HSE06+D3 run on Ag₂KSbS₄ (space group I4̄2m, tetragonal) finished: average volume per atom = 24 Å3/atom; vs measured: volume = 25.01 Å³/atom (diffraction)
PBE run on bcc cesium finished: average volume per atom = 117 Å3/atom; vs measured: volume = 111.66 Å³/atom (78 K, diffraction)
vdW-DF3-opt2 run on xenotime yttrium orthophosphate (space group I4₁/amd, tetragonal) finished: average volume per atom = 12 Å3/atom; vs measured: volume = 11.94 Å³/atom (diffraction)
OFR2 run on L21 SnZrPd₂ finished: average volume per atom = 18 Å3/atom